DFT results

Compound & Symmetry & System & experiment & Method & Remark & Result \\
\hline
SnSiO$_{4}$ & #109 & -2.4% biaxial strain in the (001) plane & - & HSE06@PBE & - & calculated band gap 4.6 eV \\
Zr6TiN7 & R-3m & +0.5% biaxial strain in the (0001) plane & - & DFT-LDA & - & strain along the (0001) plane normal -0.430 % \\
MgAgCu & Imma & -2% uniaxial strain along [010] & - & PET-OMAD-S (machine-learned potential) & - & atomic volume 16 A^3/atom \\
TiBi$_{2}$MgO$_{6}$ & #146 & -1.6% biaxial strain in the (0001) plane & - & DFT-LDA & - & E(ε) − E(0) 6.829 meV per atom; avg. in-plane stress (+ = tension) -5.469 GPa \\
Sn$_{2}$CoFe & #4 & - & - & DFT (PBEsol) & - & net spin moment 0.3 μB per atom \\
elpasolite caesium lithium yttrium chloride & - & at 6 GPa & - & DFT-LDA & without LO-TO splitting & top zone-centre optical mode 380 cm-1 \\
wurtzite AlSb & P63mc & -1.5% biaxial strain in the (10-10) plane & unstrained AlSb (F-43m): density = 4.26 g/cm³ (300 K) & DFT (PBEsol) & - & cell length c 7.052 Å; crystal density 4.296 g/cm³; mean nearest-neighbour distance 2.649 Å; min. Sb–1NN distance 2.649 Å; longest center-to-vertex distance in the Sb coordination polyhedron 2.662 Å; strain along the (10$\bar{1}$0) plane normal 1.056 % \\
MoNb & #35 & - & - & PET-OMAD-S (machine-learned potential) & - & atomic volume 16 A^3/atom \\
hexagonal trirubidium arsenide & - & - & - & MACE-MPA-0 (machine-learned potential) & - & lowest zone-centre optic mode frequency (negative when imaginary) 35.12 cm-1 \\
Si3C & Pmn21 & - & - & DFT (PBEsol) & - & near-Fermi-level density of states (DOS, window half-width ≈ 0.2 eV) 0.145 states/eV per atom \\
HgTe & F-43m & at 4 GPa & HgTe (zinc blende, F-43m): highest zone-centre phonon = 116 cm⁻¹ (film, 1.5 K, resonant Raman scattering) & PBE+D3 & without LO-TO splitting & top zone-centre optical mode 132 cm-1 \\
Ni$_{5}$Lu & #191 & - & - & r2SCAN meta-GGA & - & net spin moment 0.3 μB per atom \\
cubic antiperovskite Ca$_{3}$NSb & - & on the lattice of Ca3NBi & - & DFT-LDA & - & single-crystal elastic constant C44 52.39 GPa; Poisson's ratio (Voigt–Reuss–Hill average) 0.164; polycrystalline longitudinal sound velocity 5.872 km/s; transverse sound velocity v$_{t}$ of the polycrystalline aggregate 3.723 km/s; Debye temperature (elastic) 435.1 K \\
tin(IV) oxide (SnO$_{2}$) & #180 & - & SnO2 (cassiterite, P42/mnm): formation enthalpy = -581 kJ/mol (298 K) & DFT (PBEsol) & doubtful: it includes the strain energy of another functional's geometry & E$_{form}$ -1.3 eV atom⁻¹ \\
InNa$_{5}$Se$_{2}$S$_{2}$ & #4 & +1% uniaxial strain along [001], other dimensions held & - & PBE0@PBE & - & calculated minimum vertical band gap 3.340 eV \\
SnSSe & - & isolated sheet, on the lattice of WSSe & - & DFT (PBE) & - & near-Fermi-level density of states (DOS, window half-width ≈ 0.2 eV) 0.636 states/eV per atom \\